Simulation summary

PBE gives the iron gallium phosphide Fe2GaP (P2_1) a ΔEf of -0.29 eV/atom.
SevenNet-0 (machine-learned potential) gives the titanium nitride Ti2N (P-3m1) a ΔEf of -1.37 eV/atom. In experiments on Ti2N (P42/mnm), the formation enthalpy is -397.4 kJ/mol (handbook value quoted as experimental).